## Fe2CuAl (space group F-43m)
r²SCAN results
maximum atomic magnetic moment μ_max: 2.81 μ_B
magnetization: 1.20 T
modulus of the electron spin polarization P(E_F): 31 %
ferromagnetic stabilization energy relative to the lowest competing magnetic order: 51 meV per magnetic atom
measured: saturation moment per atom = 0.825 μB (polycrystal, 5 K, SQUID magnetometry at 5 T)

## monoclinic SrMn2O4 (space group P2/c)
r²SCAN+U+rVV10 results
maximum atomic magnetic moment μ_max: 3.29 μ_B
magnetization: 0.00 T
ferromagnetic stabilization energy relative to the lowest competing magnetic order: -55 meV per magnetic atom

## trigonal LiPdAlF6 (space group P-31c)
r²SCAN results
maximum atomic magnetic moment μ_max: 1.48 μ_B
magnetization: 0.00 T
ferromagnetic stabilization energy relative to the lowest competing magnetic order: -8 meV per magnetic atom

## cubic Ca4N3 (space group Fd-3m)
r²SCAN results
maximum atomic magnetic moment μ_max: 0.39 μ_B
magnetization: 0.09 T
modulus of the electron spin polarization P(E_F): 100 %
ferromagnetic stabilization energy relative to the lowest competing magnetic order: 21 meV per magnetic atom